First-principles data

When GaB2P2Sb (space group P3m1) (at 20 GPa) is calculated with HSE06, the calculated smallest direct gap is 1.527 eV.

When Ga3B4P7 (space group R3m) is calculated with DSH, the calculated smallest direct gap is 1.782 eV.

We ran BEEF-vdW on K₃Rb₃OSe₂ (space group Fmm2) (in the Rb₃K₃OTe₂ lattice) and found that its calculated smallest direct gap is 0.862 eV.

We ran GLLB-SC on Sn₃SeS₅ (space group R3) (-2.25% uniaxial strain parallel to [112̄0]) and found that its calculated smallest direct gap is 2.315 eV.

We ran HISS on Sb₂S₃ (antimony trisulfide) (space group P2₁/m) (in the Sb₂Se₃ lattice) and found that its calculated smallest direct gap is 1.605 eV. In experiments on unstrained Sb2S3 (Pnma), the smallest direct gap is 1.72 eV (single crystal, direct, optical absorption).

When CaCsP (space group P6̄2m) is calculated with CAM-B3LYP (remark: doubtful), the calculated smallest direct gap is 2.796 eV.

We ran r²SCAN on InHCl (space group I4/mmm) (at 4 gigapascals) and found that its calculated smallest direct gap is 2.842 eV.

We ran revM11 on InCuSTe (space group I2₁2₁2₁) and found that its calculated smallest direct gap is 5.136 eV.

We ran r²SCAN on InSc₂YN₄ (space group Pmm2) (+2% equibiaxial strain in (010), other strain components zero) and found that its calculated smallest direct gap is 1.110 eV.

When ordered CsNa₀.₅Li₀.₅Te₀.₂₅Se₀.₇₅ (space group Fmm2) (at 6 gigapascals) is calculated with HSE06, the calculated smallest direct gap is 3.065 eV.

When NbK₂RbO₄ (space group I4̄2m) is calculated with LDA, the calculated smallest direct gap is 3.461 eV.

When Sn₂Ti₃S₅Se₅ (space group P3m1) is calculated with HSE06+D3(BJ) (remark: doubtful), the calculated smallest direct gap is 0.596 eV.

When ZnSiN2 (space group I-42d) (+1% biaxial strain in the (001) plane) is calculated with r²SCAN, the calculated smallest direct gap is 3.873 eV.

We ran HSE06 on ordered CsCd₀.₅Zn₀.₅F₃ (space group Fm3̄m) and found that its calculated smallest direct gap is 5.693 eV.

We ran r²SCAN on ZrCaCl₆ (space group Fm3̄m) and found that its calculated smallest direct gap is 3.637 eV.

We ran evGW@r2SCAN on ordered In₀.₅Ga₀.₅N (space group P3m1) (under uniaxial strain of -3% in the [0001] direction, other dimensions fixed) and found that its calculated smallest direct gap is 1.705 eV. In experiments on In0.5Ga0.5N (alloy, wurtzite, P63mc), the band gap is 1.75 eV (film, 295 K, optical absorption).

When CdHfO₃ (cadmium hafnate) (space group R3̄) (in the CaHfO₃ lattice) is calculated with HSE06, the calculated smallest direct gap is 4.577 eV.

When Pt2Se2ClF3 (space group P1) is calculated with HSE06, the calculated smallest direct gap is 2.540 eV.

When HfSr₂Se₄ (space group Pbam) (in the Sr₂HfS₄ lattice) is calculated with HSE06, the calculated smallest direct gap is 1.552 eV.

We ran HSE06 on PbFCl-type lanthanum fluoride selenide and found that its calculated smallest direct gap is 2.019 eV. In the lab, it shows a band gap of 2.2 eV.

We ran r2SCAN+rVV10 on SnCuLa₃Se₇ (space group P6₃) (-1.5% uniaxial strain parallel to [112̄0]) and found that its calculated smallest direct gap is 1.552 eV.

We ran HSE06 on Al6As5Sb (space group C222) and found that its calculated smallest direct gap is 1.841 eV.

When BiScS₃ (space group R3c) (+1.6% uniaxial strain parallel to [11̄00]) is calculated with r2SCANh, the calculated smallest direct gap is 2.509 eV, the energy relative to the unstrained cell is 1.209 meV/atom and the uniaxial stress, positive in tension is 1.008 GPa.

We ran evGW0@PBEsol on half-Heusler IrNbGe and found that its calculated smallest direct gap is 1.831 eV.

When monoclinic hafnium oxide (at 6 gigapascals) is calculated with DD-RSH-CAM, the calculated smallest direct gap is 6.953 eV. Experiment gives HfO2 (monoclinic, P21/c) at ambient pressure a smallest direct gap of 5.61 eV (powder, 300 K, diffuse reflectance).

When Be₄S₃O (space group P4̄3m) is calculated with HSE06, the calculated smallest direct gap is 3.506 eV.

When ordered BiSbS₀.₅Se₀.₅Te₂ (space group Cm) (under uniaxial strain of +2% in the [001] direction, other dimensions fixed) is calculated with LDA, the calculated smallest direct gap is 0.369 eV.

When Zn2STe (space group P3m1) (+1% uniaxial strain along [11-20]) is calculated with HSE06, the calculated smallest direct gap is 1.281 eV, the energy relative to the unstrained cell is 0.550 meV/atom and the uniaxial stress, positive in tension is 0.719 GPa.

When KAuF₆ (potassium hexafluoroaurate) (space group R3̄) is calculated with HSE06, the calculated smallest direct gap is 4.462 eV.

When Mg₄NaAs₃ (space group R3̄m) is calculated with HSE06, the calculated smallest direct gap is 1.583 eV.

When orthorhombic LaScO3 (space group Pnma) is calculated with SCAN+rVV10, the calculated smallest direct gap is 4.569 eV. As measured, it has a band gap of 6.0 eV (onset of optical conductivity).

We ran r2SCAN+D3(BJ) on monoclinic yttrium oxide (space group C2/m) (sheared by +3.38% between the [100] and [010] axes) and found that its calculated smallest direct gap is 4.767 eV. In the lab, unstrained Y2O3 (Ia-3) shows a band gap of 5.6 eV (approximate value).